First-principles data

| compound | space group | system | functional | remark | result | experiment |
|---|---|---|---|---|---|---|
| InAlPAs | Pmm2 | +1% uniaxial strain along [001], other dimensions held | DFT-PBEsol | - | mean distance to the nearest neighbour 2.459 Å; shortest distance from As to its first shell of neighbours 2.469 Å; longest distance from As to its first shell of neighbours 2.609 Å | - |
| ordered Ga0.5Al0.5As0.875Sb0.125 | No. 6 | -1% [001] uniaxial strain | GFN1-xTB (tight binding) | - | energy relative to the unstrained cell 0.576 meV/atom; uniaxial stress, positive in tension -0.751 GPa | - |
| Si3Ge2Sn | No. 156 | +0.75% [1-100] uniaxial strain | DFT-PBE | - | energy relative to the unstrained cell 0.346 meV/atom; uniaxial stress, positive in tension 0.730 GPa | - |
| ordered Ba0.5Sr0.5Hf0.5Ti0.5O3 | No. 47 | -0.75% [001] uniaxial strain | DFT-PBE | - | longest distance from Ti to its first shell of neighbours 2.058 Å; mean transverse strain 0.186 % | - |
| Cs2HgTe2 | No. 55 | - | PET-MAD-S 1.6+D3(BJ) (machine-learned potential) | without LO-TO splitting | highest zone-center phonon 212 cm-1 | - |
| hexagonal Ge2Sb2Te5 | P-3m1 | -0.8% biaxial strain in the (0001) plane | rVV10 | - | calculated band gap 0.35 eV | unstrained Ge2Sb2Te5 (hexagonal, P-3m1): optical gap = 0.5 eV |
| NiAs-type MoN | P63/mmc | - | DFT (LDA) | - | density of states within about 0.2 eV of the Fermi level 0.465 states/eV per atom; mean Fermi velocity 7.099 10⁵ m/s | - |
| ordered PdGe0.5Si0.5 | No. 123 | - | DFT-PBE | - | density of states within about 0.2 eV of the Fermi level 0.481 states/eV per atom; mean Fermi velocity 6.622 10⁵ m/s | - |
| ordered W0.25Mo0.75S1.75Se0.25 | No. 156 | - | PBE+D3(BJ) | - | volume 17.6 Å³/atom | - |
| ordered NiGe0.125Si0.875 | No. 6 | +4.5% [100] uniaxial strain | DFT-PBE | - | lattice constant a 5.472 Å; lattice constant b 3.186 Å; lattice constant c 11.47 Å; density 6.133 g/cm³; mean distance to the nearest neighbour 2.316 Å; shortest distance from Si to its first shell of neighbours 2.298 Å | - |
| cubic double perovskite barium magnesium tungstate | - | biaxially strained by +0.8% in the (001) plane | DFT-PBEsol | - | static dielectric constant 22.5 | unstrained Ba2MgWO6 (perovskite, Fm-3m): static permittivity = 20 (ceramic, microwave frequency) |
| Sr3FeMoO7 | I4mm | - | PBE+U | - | volume 13.9 Å³/atom | - |
| GaP | P63mc | on the lattice of InP | PBE+D4 | doubtful | shear modulus (Hill average) 29.06 GPa; Young's modulus (Hill average) 54.71 GPa; elastic constant C11 53.38 GPa; elastic constant C12 5.54 GPa; elastic constant C13 -10.52 GPa; elastic constant C33 71.13 GPa | unstrained GaP (F-43m): shear modulus = 56.5 GPa; unstrained GaP (zincblende, F-43m): Young's modulus = 142.9 GPa (isotropic polycrystal average) |
| ordered Ti0.5Zr0.5S2 | No. 164 | biaxially strained by +1.2% in the (0001) plane | DFT (LDA) | - | energy relative to the unstrained cell 3.052 meV/atom; mean in-plane stress, positive in tension 2.057 GPa | - |
| SnSi2Ge3 | No. 8 | chemically ordered, Imm2 | DFT-PBEsol | - | lattice constant a 7.014 Å; lattice constant b 12.12 Å; lattice constant c 4.038 Å; density 4.647 g/cm³; mean distance to the nearest neighbour 2.430 Å | - |
| HfTaW | No. 74 | - | DFT-PBE | - | density 15.67 g/cm³; mean distance to the nearest neighbour 2.864 Å; lattice constant a 5.378 Å; lattice constant b 5.564 Å; lattice constant c 7.696 Å; mean distance from the Ta site to its 6 nearest neighbours 2.746 Å | - |
| CaH12O6Br2 | No. 150 | +1% [0001] uniaxial strain | MACE-MPA-0 (machine-learned potential) | - | volume 11.4 Å³/atom | unstrained CaH12O6Br2 (P321): volume = 11.04 Å³/atom (diffraction) |
| 9R lithium | No. 166 | - | PBE+D3 | - | volume 18.8 Å³/atom | volume = 21.06 Å³/atom (20 K, diffraction) |
| rock-salt TiN | Fm-3m | -3.6% uniaxial strain along [111], other dimensions held | WC | - | density of states within about 0.2 eV of the Fermi level 0.401 states/eV per atom; mean Fermi velocity 7.258 10⁵ m/s | - |
| CdHg5Te6 | No. 5 | biaxially strained by +1% in the (001) plane | HSE06@PBE | - | calculated smallest direct gap 1.180 eV | - |
| wurtzite aluminum antimonide | No. 186 | - | DFT-PBE | - | volume 30.2 Å³/atom | AlSb (F-43m): volume = 28.86 Å³/atom (diffraction) |
| MgCuZnO3 | No. 156 | at the lattice parameters of MgCdZnO3 | DFT-PBEsol | - | bulk modulus 74 GPa | - |
| ordered Cd0.6Hg0.2Zn0.2Se | No. 9 | - | rev-vdW-DF2+U | doubtful: it includes the strain energy of another functional's geometry | energy relative to the Cm order with 33% unlike pairs -4.538 meV/atom | - |
| Mg6S3SeTe2 | P3m1 | - | DFT (LDA) | - | hole mass (harmonic mean over directions) 0.482 m_e | - |